First-principles data

| Crystal | Space group | Case | experiment | Functional | Calculated band gap [eV] |
|---|---|---|---|---|---|
| orthorhombic vanadium pentoxide | No. 59 | structure relaxed with r2SCAN+rVV10 | optical gap 2.31 eV (powder, diffuse reflectance) | an optimally tuned hybrid | 3.5 |